First-principles data

Within vdW-DF-cx, Ag3Zn4Al4 (P-1) is found to have a density of states within about 0.4 eV of the Fermi level of 0.301 states/eV per atom.
Within PET-OMat-S (machine-learned potential), MnAl5 (P-62m) is found to have a shear modulus (Hill average) of 63.77 GPa, a Young's modulus (Hill average) of 159.4 GPa, an elastic constant C11 of 198.7 GPa, an elastic constant C12 of 59.39 GPa, an elastic constant C13 of 60.82 GPa and an elastic constant C33 of 195.1 GPa.
Within hybrid DFT (HSE06), CaPtGa₂(010) surface (Cmcm) (thickness t = 10.1 Å) (remark: doubtful: it includes the strain energy of another functional's geometry) is found to have a surface energy of 0.85 J/m².
Within hybrid DFT (HSE06), Cu₄CoSnSiS₇ (P1) (remark: not the ground state) is found to have an energy of formation of -0.59 eV per atom.
Within r²SCAN+D3(BJ), tetragonal germanium phosphide(110) surface (I4mm) (thickness t = 7.5 Å) is found to have a surface energy of 0.82 J/m².
Sb substituting for W in CaWO4 (I41/a) (25% Sb) was studied in DFT (LDA), where its calculated widest gap near the Fermi level equals 3.720 eV and its calculated gap between filled and empty levels equals 0.000 eV.
Within vdW-DF2, the (100) surface of K2NaNbO4 (I-4) (11.4 Å film) is found to have an ionization potential of 4.91 eV.
Within DFT (r2SCAN), AgInBi (F4̄3m) is found to have a volume of 26.9 Å³ per atom.
Within r²SCAN+SOC, a neutral vanadium-on-Ta antisite (site 1 of 3) in Ta₄NbVN₆ (P6̄) (simulation box of 36 atoms) is found to have a density of states within about 0.4 eV of the Fermi level of 0.178 states/eV per atom.
Within DFT (r2SCAN), copper cadmium germanium sulfide (I4̄2m) is found to have a mean electron mass of 0.14 electron masses.
Within HSEsol, Mg_Ge (4-fold site) in titanite-type CaGe₂O₅ (C2/c) (doped with 12.5% magnesium) is found to have a calculated gap between filled and empty levels of 2.267 eV, a net spin moment of the cell of 2 μB and a largest spin moment on one atom of 0.552 μB.
In the lab, Sr2Cu2CoO2S2 (I4/mmm) shows a volume of 15.68 Å³/atom (diffraction). Sr₂Cu₂CoO₂S₂ (I4/mmm) was studied in DFT-PBEsol, where its volume equals 14.9 Å³ per atom.
Zn₂In₂O₅ (R3m) was studied in DFT-PBEsol, where its energy of formation equals -1.48 eV per atom.
Rb₂OsO₂F₄ (C2/m) was studied in DFT (r2SCAN), where its calculated gap between filled and empty levels equals 1.658 eV.
Within DFT (LDA), F_O (next to 2 Ti) in PZT 50/50 (Pmm2) (doped with 16.7% fluorine) is found to have a net spin moment of the cell of 0.941 μB and a largest spin moment on one atom of 0.681 μB.
Within DFT-PBEsol, Te_Br (next to 3 Pb) in a sheet of CaPb₂Br₆ (site fraction 1/18) (remark: doubtful) is found to have an electron affinity of 6.19 eV.
Within r²SCANh+SOC, Sr₂ZnO₃ (Pnma) is found to have a calculated widest gap near the Fermi level of 4.117 eV and a calculated gap between filled and empty levels of 4.117 eV.
BaAg₂Bi₂(100) surface (P4/nmm) (thickness t = 9.9 Å) was studied in HSE12s (remark: doubtful: it includes the strain energy of another functional's geometry), where its surface energy equals 0.57 J/m².
sodium peroxide(110) surface (Cmce) (thickness t = 8.6 Å) was studied in DFT-PBEsol, where its ionization potential equals 3.20 eV.
The (10-11) surface of UBi2O6 (P-3m1) (9.5 Å film) was studied in hybrid DFT (HSE06), where its calculated smallest direct gap equals 3.062 eV.
Within rVV10, Sc₅CN₄(110) surface (I4/m) (thickness t = 10.1 Å) (remark: doubtful: it includes the strain energy of another functional's geometry) is found to have a surface energy of 2.10 J/m².
Within DFT-PBEsol, Ta₄WRu(110) surface (P4/mmm) (thickness t = 4.5 Å) is found to have a density of states within about 0.2 eV of the Fermi level of 1.370 states/eV per atom.
Within DFT-PBEsol, Cd_In (8-fold site) in SrFe₂In₃ (Cmcm) (site fraction 1/12) (remark: not the ground state) is found to have a density of states within about 0.4 eV of the Fermi level of 0.922 states/eV per atom, a spin polarisation near the Fermi level of -47.04 %, a net spin moment of the cell of 16.68 μB and a largest spin moment on one atom of 2.256 μB.
A (110) film of Mg2Sc3Ni2 (about 11 Å thick (on the ordered crystal's own axes), with In for the outermost Mg) was studied in DFT-PBEsol, where its net moment equals 0.02 μB per atom.